Ni₃La₄O₁₀ (space group I4/mmm) was studied in r²SCAN+U, where its volume per atom equals 12.2 Å³/atom. In the lab, Ni3La4O10 (Cmce) shows a volume of 12.16 Å³/atom (diffraction).

Within r²SCAN, TlB6 (space group Pm-3m) is found to have a net magnetization of 0.00 μB per atom.

LiSbS₂ (space group Pnma) was studied in HSE, where its calculated band gap equals 2.40 eV.

Within HSEsol, olivine-type Mg₂GeSe₄ is found to have a volume per atom of 23.4 Å³/atom.

Within r²SCAN, MoWSi₄ (space group Cccm) is found to have an energy relative to competing phases of 28 meV atom⁻¹ and a N(EF) of 0.021 per eV per atom.

Pd₂USi₂ (space group I4/mmm) was studied in GGA-PBE, where its calculated band gap equals 0.00 eV. In experiments on it, the band gap is 0 eV (ThCr2Si2 type, a metal, no gap).

PtIrErSi₂ (space group P4/nmm) was studied in GGA-PBE, where its formation energy equals -1.03 eV atom⁻¹.

Within r²SCAN+rVV10, NbTiTlO₅ (space group P2₁/m) is found to have a crystallographic density Dx of 5.95 g/cc, an energy relative to competing phases of 20 meV atom⁻¹ and a cohesive energy of the solid of 6.26 eV atom⁻¹.